First-principles data

At the r2SCAN level, rhombohedral Pt3PdFe3 intermetallic (R3) shows a net magnetic moment of 1.5 μB/atom. At the LDA level, orthorhombic ordered Hf0.75Ti0.25O2 (Amm2) shows a formation energy of -3.8 eV/atom. At the PBE level, orthorhombic InLiS2 shows a lattice constant a of 6.989 Å, a lattice constant b of 8.154 Å, a lattice constant c of 6.579 Å, a density of 3.293 g/cm³, a mean distance to the nearest neighbour of 2.466 Å and a shortest distance from S to its first shell of neighbours of 2.454 Å. When InLiS2 (Pna21) is measured, a = 6.887, b = 8.05, c = 6.474 Å (diffraction, on the paper's own axes) and the density is 3.54 g/cm³ (orthorhombic). At the PBE level, trigonal NbHf5C3N3 (P3m1) ((0001) biaxial strain, ε = +1%) shows a strain normal to the (0001) plane of -0.658 %. At the HSE06 level, Al2SeS (P-6m2) (-2.25% biaxial strain in the (0001) plane) shows a computed band gap of 2.0 eV. At the MACE-MPA-0 (machine-learned potential) level, hexagonal ordered CuS0.5Se0.5 (P-6m2) (6 GPa) shows a volume of 18 Å³/atom. At the SevenNet-0+D3(BJ) (machine-learned potential) level, orthorhombic SbSBr (Pnma) shows a volume of 26 Å³/atom. In the lab, it shows a volume of 26.01 Å³/atom (diffraction). At the PBEsol level, tetragonal WGe2 (tungsten germanide) (I4/mmm) ((100) biaxial strain, ε = +0.5%) shows a lowest optical phonon at the zone centre (negative if imaginary) of 169.3 cm⁻¹.